Simulation summary

Formula & Symmetry & Case & expt. & Functional & Remark & Result \\
\hline
CoS2 & Pa-3 & - & saturation moment per atom 0.3033 μB (pyrite, single crystal, magnetometry) & LDA & - & magnetic moment per atom 0.00 μ_B/atom \\
CuPt-ordered Ga$_{2}$AsSb & - & - & - & PET-OMat-S (machine-learned potential) & - & cell volume per atom 26.9 Å3/atom \\
MgZnI$_{4}$ & P2/m, No. 10 & - & - & HSE06@PBE & - & calculated band gap E$_{g}$ 2.83 eV \\
HfMoN$_{2}$ & P-6m2, No. 187 & - & - & PBE & - & density of states N(E) averaged over approximately E$_{F}$ ± 0.2 eV 0.278 states/eV per atom; ⟨v$_{F}$⟩ 2.327 10⁵ m/s \\
MgZnSeTe & Pmm2, No. 25 & - & - & LDA & - & cell volume per atom 27.2 Å3/atom \\
TaCu & P4/nmm, No. 129 & - & - & PET-MAD-S 1.6 (machine-learned potential) & - & single-crystal elastic constant C11 171.6 GPa; single-crystal elastic constant C12 193.2 GPa; single-crystal elastic constant C13 118.2 GPa; single-crystal elastic constant C33 285.2 GPa; single-crystal elastic constant C44 56.48 GPa \\
TiCd & P4/nmm, No. 129 & - & - & PBE & - & (ρλ)_ab 13.31 10⁻¹⁶ Ω m²; ρλ along the c-axis 20.46 10⁻¹⁶ Ω m² \\
Rb$_{5}$CuSe$_{3}$ & P-62m, No. 189 & +3% biaxial strain parallel to (11-20) & - & r²SCAN & - & conduction-band effective mass 0.28 m0 \\
Hf$_{2}$Ge & I4/mcm, No. 140 & - & a = 6.595 Å (polycrystal, powder X-ray diffraction) & r²SCAN & - & a 6.595 Å; lattice constant c 5.268 Å; calculated density 12.46 g/cm³; mean distance to the closest neighbouring atom 2.758 Å; shortest Ge–neighbor distance in the first coordination shell 2.634 Å; distance from germanium to the furthest atom in its first coordination sphere 2.820 Å \\
TiSiO$_{4}$ (titanium orthosilicate) & Cmmm, No. 65 & -1.5% biaxial strain parallel to (010) & - & PBE & without LO-TO splitting & highest-frequency Γ mode without LO–TO splitting 860 cm⁻¹ \\
LiAlCl$_{2}$Br$_{2}$ & Cm, No. 8 & - & - & HSE06 & - & calculated band gap E$_{g}$ 4.52 eV \\
ScTiH$_{4}$ & R-3m, No. 166 & - & - & PBE & - & density of states N(E) averaged over approximately E$_{F}$ ± 0.2 eV 0.345 states/eV per atom \\
BC$_{2}$As & Pmm2, No. 25 & +2% equibiaxial strain in (100), other strain components zero & - & PBEsol & - & mean distance to the closest neighbouring atom 1.777 Å; shortest B–neighbor distance in the first coordination shell 1.717 Å; distance from boron to the furthest atom in its first coordination sphere 1.717 Å \\
CdHgTe2 & P3m1 & - & - & HSE06 & - & calculated smallest valence-to-conduction band gap at the same k-point 0.361 eV \\
SnPbGe$_{2}$ & R3m, No. 160 & - & - & r²SCAN & - & cell volume per atom 30.3 Å3/atom \\
B$_{6}$N$_{5}$As & R32, No. 155 & pressurized to 4.5 GPa & - & GFN1-xTB (tight binding) & - & calculated band gap E$_{g}$ 1.91 eV \\
half-Heusler LuNiBi & F-43m & - & - & r²SCAN & without LO-TO splitting & highest-frequency Γ mode without LO–TO splitting 177 cm⁻¹ \\
ScCu$_{2}$InO$_{4}$ & P2/m, No. 10 & - & - & PBEsol & - & calculated smallest valence-to-conduction band gap at the same k-point 1.419 eV \\
Co$_{2}$Ag$_{3}$Al & P2/m, No. 10 & - & - & PBE & - & magnetic moment per atom 0.33 μ_B/atom \\
SnGeO$_{4}$ & - & nanosheet, uniaxially strained by +1.6% along a shortest lattice vector & - & PBE & - & calculated band gap E$_{g}$ 2.54 eV \\
InH2F & P4/mmm & - & - & PBEsol & - & lowest zone-center optical phonon frequency (negative if imaginary) 70.87 cm⁻¹ \\
Zr2SeTe3 & P3m1 & - & - & revTPSS & - & calculated band gap E$_{g}$ 0.00 eV \\
TaW & R-3m, No. 166 & - & - & PET-OMat-S (machine-learned potential) & - & relative energy vs. the Cmmm polymorph 435.6 meV per atom \\
SnGeC$_{3}$ & R3m, No. 160 & - & - & MACE-MPA-0 (machine-learned potential) & without LO-TO splitting & highest-frequency Γ mode without LO–TO splitting 747 cm⁻¹ \\
V$_{4}$Se$_{3}$Te$_{5}$ & P3m1, No. 156 & - & - & rev-vdW-DF2 & - & calculated density 6.396 g/cm³; mean distance to the closest neighbouring atom 2.598 Å; a 3.482 Å; lattice constant c 26.66 Å; avg. NN distance at the V site (6 neighbors) 2.627 Å \\
In6AsSb5 & P3m1 & +3% biaxial strain in the (0001) plane & - & r²SCAN & - & ε$_{zz}$ (z normal to the (0001) plane) -1.760 % \\
hexagonal vanadium disilicide & - & - & C33 422.3 GPa (experimental value quoted from Chu et al. 1996), C44 135.7 GPa (experimental value quoted from Chu et al. 1996), Poisson's ratio 0.158 (single crystal, Hill average of measured single-crystal elastic constants), longitudinal speed of sound 8.76 km/s (by ultrasonic measurement), transverse speed of sound 5.535 km/s (ultrasonic), Debye temperature 560 K (calorimetric) & LDA & - & single-crystal elastic constant C33 477.0 GPa; single-crystal elastic constant C44 149.3 GPa; Poisson's ratio (Voigt–Reuss–Hill average) 0.168; longitudinal sound velocity v$_{l}$ (polycrystalline) 9.210 km s⁻¹; speed of sound (shear waves, polycrystal) 5.816 km s⁻¹; Debye characteristic temperature from elastic data 827.9 K \\
Ga2AlAs3 & Imm2 & - & - & GW (G0W0 from PBE) & - & calculated smallest valence-to-conduction band gap at the same k-point 1.803 eV \\
Ga$_{2}$AlNAs$_{2}$ & Cm, No. 8 & - & - & vdW-DF-cx & - & density of states N(E) averaged over approximately E$_{F}$ ± 0.2 eV 0.030 states/eV per atom \\
ZrSiGe$_{2}$ & P3m1, No. 156 & - & - & PBE & - & calculated density 4.316 g/cm³; mean distance to the closest neighbouring atom 2.491 Å; a 4.035 Å; lattice constant c 7.217 Å; avg. NN distance at the Zr site (4 neighbors) 2.664 Å \\
GeCSe4 & Cc & - & - & PW91 & - & directional harmonic mean hole mass ⟨1/m$_{h}$*⟩⁻¹ 1.026 m0 \\
AlH3 & R-3c & - & - & LDA & doubtful & directional harmonic mean hole mass ⟨1/m$_{h}$*⟩⁻¹ 1.367 m0 \\